First-principles data

According to HSE, AuGa$_{2}$SrZn in I-4m2, tetragonal has an average volume per atom of 21.2 A^3/atom.
At the SOGGA level, C$_{5}$Mo$_{2}$Si$_{3}$ in R3m, rhombohedral (-1% biaxial strain in the (0001) plane) shows an average volume per atom of 11.0 A^3/atom.
At the PET-OMAD-S (machine-learned potential) level, Al$_{3}$As$_{4}$Ga$_{2}$InSb$_{2}$ in Cm, monoclinic (+3% uniaxial strain along [100]) shows an average volume per atom of 26.0 A^3/atom.
According to GGA-PBEsol, BaGe$_{2}$SiZn in I4mm, tetragonal has an average volume per atom of 21.1 A^3/atom.
According to r²SCAN, β-mercury sulfide has an average volume per atom of 26.2 A^3/atom. As measured, it has a volume of 25.05 Å³/atom (diffraction).
At the DFT-LDA level, magnesium germanium phosphide (MgGeP$_{2}$) in I-42d, tetragonal (+1.6% uniaxial strain along [001]) shows an average volume per atom of 21.6 A^3/atom.
At the HSE level, SrBeSbH in P3m1 (+1.5% uniaxial strain along [0001]) shows an average volume per atom of 19.2 A^3/atom.
At the SOGGA level, Ni$_{6}$TiZn in Cmmm, orthorhombic shows an average volume per atom of 11.0 A^3/atom.
According to GGA-PBEsol, HgSeTe$_{2}$Zn$_{2}$ in P3m1, trigonal has an average volume per atom of 28.1 A^3/atom.
According to r²SCAN, TiAg2Ga in P63/mmc has an average volume per atom of 17.3 A^3/atom.
According to HSE, CuGaGe2O6 in R3 has an average volume per atom of 9.8 A^3/atom.
According to OFR2, VMn2Si in Fm-3m (at 7.5 GPa) has an average volume per atom of 10.7 A^3/atom.